{"formula": "MnSe3O9", "sg": "Cc", "xc": "r2SCAN+U", "volume [Å³/atom]": 15.8}
{"formula": "3R-tantalum disulfide", "xc": "r2SCAN+rVV10", "volume [Å³/atom]": 19.6, "measured": "TaS2 (Fmm2): volume = 35.06 Å³/atom (diffraction)"}
{"formula": "GeB2O3F2", "sg": "P31m", "xc": "r2SCAN+rVV10", "volume [Å³/atom]": 9.6}
{"formula": "Tl3(CO3)F", "sg": "P63/m", "xc": "DFT-r2SCAN", "volume [Å³/atom]": 18.4, "measured": "Tl3(CO3)F (P21/m): volume = 18.27 Å³/atom (diffraction)"}
{"formula": "Ba2Ti2Fe2As4O", "sg": "I4/mmm", "xc": "DFT-r2SCAN", "volume [Å³/atom]": 20.7, "measured": "volume = 20.16 Å³/atom (298 K, diffraction)"}
{"formula": "Li2Cu2TeO6", "sg": "C2/m", "xc": "DFT-r2SCAN", "volume [Å³/atom]": 10.7}
{"formula": "BaPr2MnS5", "sg": "I4/mcm", "xc": "DFT-r2SCAN", "volume [Å³/atom]": 24.3, "measured": "volume = 23.84 Å³/atom (diffraction)"}
{"formula": "Y2SiO4S", "sg": "Pbcm", "xc": "DFT-r2SCAN", "volume [Å³/atom]": 14.0}
{"formula": "MgMnTi2O6", "sg": "R3", "xc": "r2SCAN+U", "volume [Å³/atom]": 10.6}
{"formula": "Ti3PdAu", "sg": "I4mm", "xc": "DFT-r2SCAN", "volume [Å³/atom]": 16.6}
{"formula": "CuTe2 (copper ditelluride)", "sg": "Pa-3", "xc": "DFT-r2SCAN", "volume [Å³/atom]": 24.4}
{"formula": "Zr3CN2", "sg": "P-3m1", "xc": "DFT-r2SCAN", "volume [Å³/atom]": 12.4}
{"formula": "CuGaTeSe", "sg": "I212121", "xc": "r2SCAN+rVV10", "volume [Å³/atom]": 24.2}
{"formula": "K2NaInF6", "sg": "Fm-3m", "xc": "DFT-r2SCAN", "volume [Å³/atom]": 15.6}
{"formula": "GeF3", "sg": "Fm-3m", "xc": "DFT-r2SCAN", "volume [Å³/atom]": 16.3}
{"formula": "InCrSbO6", "sg": "P42nm", "xc": "r2SCAN+U", "volume [Å³/atom]": 11.3}
{"formula": "CuAlSeS", "sg": "Cc", "xc": "DFT-r2SCAN", "volume [Å³/atom]": 19.9}
{"formula": "Ag2MgP2S6", "sg": "C2/c", "xc": "r2SCAN+rVV10", "volume [Å³/atom]": 20.8}
{"formula": "Cu2AlCrO4", "sg": "P-3m1", "xc": "r2SCAN+U", "volume [Å³/atom]": 10.4}
{"formula": "KBaAsO4", "sg": "Pnma", "xc": "DFT-r2SCAN", "volume [Å³/atom]": 16.9}
{"formula": "YCu3(OH)6Cl3", "sg": "P-3m1", "xc": "DFT-r2SCAN", "volume [Å³/atom]": 11.7}
{"formula": "RuOF3", "sg": "P212121", "xc": "DFT-r2SCAN", "volume [Å³/atom]": 12.1}
{"formula": "Ba2Ru3O10", "sg": "C2/m", "xc": "DFT-r2SCAN", "volume [Å³/atom]": 13.0}
{"formula": "Ag2ScInO4", "sg": "P-3m1", "xc": "DFT-r2SCAN", "volume [Å³/atom]": 14.3}